Simulation summary

CsHf4Nb4Si8Sb4Te4 (Cmmm) / r²SCAN+rVV10 / atomic volume 22.4 Å3/atom
In$_{2}$Ni$_{3}$Sb (P3m1) / LDA / atomic volume 16.3 Å3/atom
Li5PbGa3F18 (P321) / r²SCAN+rVV10 / atomic volume 10.9 Å3/atom
AlInO$_{3}$ (Pnma) / HSE / atomic volume 11.8 Å3/atom
AlMn$_{6}$Si (P4/mmm) / r²SCAN / atomic volume 12.7 Å3/atom
orthorhombic LaInO3 (Pnma) / r²SCAN+rVV10 / atomic volume 13.3 Å3/atom; vs experimental value: volume 13.97 Å³/atom (295 K, diffraction)
Hf$_{7}$AuO$_{16}$ (P1) / r²SCAN / atomic volume 11.2 Å3/atom
ordered Sn$_{1.25}$Ge$_{0.75}$O$_{3}$ (R-3) / r²SCAN / atomic volume 16.0 Å3/atom
Zn4PNCl2 (I-42m) / r²SCAN+rVV10 / atomic volume 18.5 Å3/atom
Co2Ni3P3 (Pbam) / r²SCAN / atomic volume 11.3 Å3/atom
Sc5CN4 (I4/m) / r²SCAN / atomic volume 11.6 Å3/atom
Ir$_{4}$Lu$_{5}$Ge$_{10}$ (P4/mbm) / r²SCAN / atomic volume 18.5 Å3/atom
β-WB (Cmcm) / GGA-PBEsol / atomic volume 10.3 Å3/atom; vs experimental value: WB (I41/amd): volume 10.27 Å³/atom (diffraction)
Mg$_{8}$Nb$_{7}$O$_{28}$P (P1) / r²SCANh / atomic volume 12.5 Å3/atom
Ta$_{2}$C (P-3m1) / GGA-PBEsol / atomic volume 13.7 Å3/atom
Ru$_{2}$Ni$_{3}$Mn$_{3}$Zr$_{2}$Sc$_{2}$ (P-6m2) / r²SCAN / atomic volume 15.0 Å3/atom